Task: estimate the r2SCAN0 result for pyrite-type osmium diselenide.
Answer: calculated E_g^dir 1.76 eV

Q: What does optB88-vdW give for tetragonal MoNa₃O₄Cl (P4/nmm)?
A: The calculated E_g^dir is 4.27 eV.

Experiment gives KI (Fm-3m) a band gap of 6.2 eV (rocksalt).
Task: estimate the G0W0 from r2SCAN, plus r2SCAN's shift by spin-orbit coupling result for cubic potassium iodide (Fm-3m) (lattice parameters and atomic positions from r2SCAN+rVV10).
Answer: calculated E_g^dir 6.27 eV

Task: estimate the G0W0 from r2SCAN, plus r2SCAN's shift by spin-orbit coupling result for cubic vacancy-ordered double perovskite rubidium hexaiodotellurate (lattice parameters and atomic positions from r2SCAN+rVV10).
Answer: calculated E_g^dir 2.41 eV

In the lab, AlAs (F-43m) shows a smallest direct gap of 3.02 eV (300 K).
Task: estimate the rVV10 result for zinc-blende AlAs (F-43m).
Answer: calculated E_g^dir 1.53 eV

Task: estimate the HSEsol result for monoclinic Ba₆SbB₃S₁₂ (P2₁/c).
Answer: calculated E_g^dir 3.27 eV

Q: What does HSE06+D3 give for ZrSe3 (P21/m)?
A: The calculated E_g^dir is 1.08 eV.

Q: What does G0W0 from r2SCAN give for MnWO4 (P2/c) (on the r2SCAN+U structure)?
A: The calculated E_g^dir is 3.26 eV.